At the GGA-PBE level, NiPdMn₂Co₄O₈ (C2/m) (remark: doubtful) shows a net magnetic moment of 0.50 μB per atom.

At the LDA level, HfZrVS₆ (P3m1) shows a net magnetic moment of 0.11 μB per atom.

At the GGA-PBE level, CoPtPdNi (Pmmm) shows a net magnetic moment of 0.86 μB per atom.

According to GGA-PBE, AgInFe₄O₈ (F4̄3m) (remark: not the ground state; doubtful) has a net magnetic moment of 1.27 μB per atom.

At the GGA-PBEsol level, CoCu₃ (Pm3̄m) shows a net magnetic moment of 0.31 μB per atom.

At the SCAN level, CoAg (Amm2) shows a net magnetic moment of 0.89 μB per atom.

According to LDA, VFe2Co (P4/mmm) (+1.5% uniaxial strain along [100]) (remark: doubtful) has a net magnetic moment of 1.08 μB per atom.

At the r²SCAN level, CsKVF₅ (C2/m) shows a net magnetic moment of 0.00 μB per atom.

At the SCAN level, FePd (iron palladium) (P6₃/mmc) shows a net magnetic moment of 1.66 μB per atom. When FePd (alloy, Fm-3m) is measured, the saturation moment per atom is 1.685 μB (magnetic induction).

According to PBE+U, Sr4MnO6 (R-3c) has a net magnetic moment of 0.27 μB per atom.

At the GGA-PBE level, Ni₂Cu₃Al (Pm) (-2.4% biaxial strain parallel to (001)) shows a net magnetic moment of 0.09 μB per atom.

At the LDA (VWN) level, Fe₇Ru (Im3̄m) shows a net magnetic moment of 2.02 μB per atom.

At the r²SCAN level, V₅BO₉ (Cmc2₁) shows a net magnetic moment of 0.67 μB per atom.

According to r²SCAN, Rb2SrV2O7 (I4/mmm) has a net magnetic moment of 0.00 μB per atom.

At the GGA-PBE level, Co₂Ir (I4/mmm) shows a net magnetic moment of 0.00 μB per atom.

At the GGA-PBEsol level, KFeSe₂ (C2/c) (+1% biaxial strain parallel to (001)) shows a net magnetic moment of 0.00 μB per atom.